DFT results

HSE06 + spin-orbit coupling gives holes in AgSc(SO4)2 (C2/m) a thermopower at 900 K for a doping level of 1e+18 cm⁻³ of 792 μV/K, a thermopower at 900 K for a doping level of 1e+19 cm⁻³ of 594 μV/K, a thermopower at 900 K for a doping level of 1e+20 cm⁻³ of 395 μV/K and a thermopower at 900 K for a doping level of 1e+21 cm⁻³ of 192 μV/K.

DFT (r2SCAN) gives MgCN2 (P63/mmc) an optical dielectric constant of 3.21, a phonon contribution to the static permittivity of 4.85, an optical refractive index of 1.79, a birefringence of 0.506, a sub-bandgap reflectance of 0.080 and a high-frequency polarizability α∞ of 4.40 Å³ per formula unit.

HSE06 + spin-orbit coupling gives cubic AgIn5S8 (F-43m, no. 216) an intrinsic S at 600 K of -604 μV/K and an intrinsic S at 900 K of -396 μV/K.

DFT (r2SCAN) gives hexagonal K3GdSi2O7 (P63/mcm, no. 193) a volume per atom of 16 Å^3/atom. When K3GdSi2O7 (P63/mcm) is measured, the volume is 15.82 Å³/atom (diffraction).